Simulation summary

compound, symmetry, functional, remark, result, experiment
orthorhombic FeSn3 intermetallic, Cmce, DFT (r2SCAN), -, modulus of the Fe atomic spin moment with SO coupling 2.46 Bohr magnetons; total spin magnetic moment with spin-orbit coupling 2.19 μB per formula unit, -
tetragonal Cs4TlSbCl12, I41/amd, r2SCAN+rVV10 shifted to the HSE06 gap, -, computed optical absorption onset relative to E_g 0.38 eV; photon energy hν at the 10 per micron onset of direct absorption 4.09 eV; α at 589 nm (direct transitions only) 0.19 per μm; theoretical maximum power conversion efficiency of a 0.5 μm thick solar cell from direct absorption 14.3 %, -
FeN, Pmmn, DFT (r2SCAN), -, mean atomic volume 12 A^3/atom, FeN (F-43m): volume = 9.99 Å³/atom (diffraction)
triclinic yttrium cobalt chromium oxide Y4CoCr3O12, P-1, hybrid DFT (HSE06), -, computed E_gap 3.2 eV, -
tetragonal zirconium rhodium indium boride Zr2Rh5InB2, P4/mbm, DFT (r2SCAN), -, electron occupation of the 5p subshell per indium atom 2.3; DOS-weighted average of E − E_F over occupied In 5p states -3.75 eV; electron occupation of the 2p subshell per boron atom 2.4; DOS-weighted average of E − E_F over occupied B 2p states -4.73 eV, -
tetragonal platinum arsenide Pt8As, I4/mmm, DFT (r2SCAN), -, average Bader volume of Pt 15.7 Å3; average Bader volume of As 13.2 Å3, -
tetragonal TaCoGa2 intermetallic, P4/mmm, DFT (r2SCAN), -, total magnetic moment per atom 0.0 μB per atom, -
tetragonal Ti5VZn4 intermetallic, P4/mmm, DFT (r2SCAN), "metallic, and in good metals electrons carry most of the heat", "bulk/shear modulus ratio 2.19; longitudinal speed of sound 5.80 km/s; v_t 3.09 km/s; average sound speed v_avg 3.45 km/s; Θ_D 413 K; κ_ph,min 1.1 W/(m·K)", -
orthorhombic copper mercury platinum oxide CuHgPtO4, Imma, DFT (r2SCAN), -, electron effective mass 0.45 m0, -
monoclinic yttrium zirconium nitride Y5ZrN6, C2/m, DFT (r2SCAN), -, shear modulus μ 138 GPa; modulus of elasticity 331 GPa; Poisson's ratio 0.20; mass density 6.09 g/cm³; incompressibility K 185 GPa; universal elastic anisotropy (A_U) 0.00, -
rhombohedral Sc3Rh4Sn intermetallic, R-3m, DFT (r2SCAN), -, resistivity–mean free path product along the worst axis 14.2 ×10⁻¹⁶ Ω m², -
hexagonal La6ZnBi2 intermetallic, P-62m, r2SCAN+rVV10, -, formation energy from the elements -0.7 eV/atom, -
hexagonal Sb3NS3, P63/m, r2SCAN+rVV10, -, m* of holes parallel to the (001) plane 6.1 m0; hole effective mass along the c axis 0.088 m0, -
monoclinic lanthanum tin telluride La3SnTe2, C2/c, r2SCAN+rVV10, -, mean atomic volume 34 A^3/atom, -
tetragonal LaPaN2Te, I4mm, DFT (r2SCAN), -, electron occupation of the 5p subshell per tellurium atom 4.5; mean energy of the filled tellurium 5p states measured from the valence band edge -1.77 eV, -
tetragonal WRh9Ga2 intermetallic, P4/mmm, DFT (r2SCAN), -, electron occupation of the 4p subshell per gallium atom 2.1; DOS-weighted average of E − E_F over occupied Ga 4p states -3.88 eV, -
tetragonal V2NiAl intermetallic, P4/mmm, DFT (r2SCAN), -, electron occupation of the 3d subshell per vanadium atom 4.0; DOS-weighted average of E − E_F over occupied V 3d states -1.60 eV; electron occupation of the 3d subshell per nickel atom 8.8; DOS-weighted average of E − E_F over occupied Ni 3d states -2.04 eV; electron occupation of the 3p subshell per aluminum atom 2.6; DOS-weighted average of E − E_F over occupied Al 3p states -3.15 eV, -
RbFeCrTe3, P21/m, r2SCAN+rVV10, -, electron occupation of the 4p subshell per rubidium atom 6.0; DOS-weighted average of E − E_F over occupied Rb 4p states -11.99 eV; electron occupation of the 3d subshell per iron atom 6.6; DOS-weighted average of E − E_F over occupied Fe 3d states -3.36 eV; electron occupation of the 3d subshell per chromium atom 4.9; DOS-weighted average of E − E_F over occupied Cr 3d states -2.29 eV, -
orthorhombic Y3Zn2In3 intermetallic, Cmcm, DFT (r2SCAN), -, avg. Bader charge (Y) 1.55 e; avg. Bader charge (Zn) -0.73 e; avg. Bader charge (In) -1.06 e, -
monoclinic calcium copper tungsten oxide Ca2CuWO6, P21/c, r2SCAN+U, -, convex hull distance ΔE_hull 40 meV atom⁻¹; mass density 6.05 g/cm³, -
hexagonal barium copper germanide BaCuGe, P-6m2, DFT (r2SCAN), -, average Bader volume of Ba 28.4 Å3; average Bader volume of Cu 20.8 Å3; average Bader volume of Ge 28.7 Å3, -
Mg2ZrTiN4, P2/m, r2SCAN shifted to the HSE06 gap, -, refractive index at 589 nm normal to the bc plane 2.90; index of refraction for c-polarized light (589 nm) 3.34; refractive index along the b axis at 589 nm 3.36, -
FrKSb3, Fmmm, r2SCAN+rVV10, -, Sb 5s partial density of states at the Fermi level per eV per Sb atom 0.004; Sb 5p partial density of states at the Fermi level per eV per Sb atom 0.042, -
LaSc2P3, P-3m1, DFT (r2SCAN), -, electronic density of states at the Fermi level N(E_F) 0.10 per eV per atom, -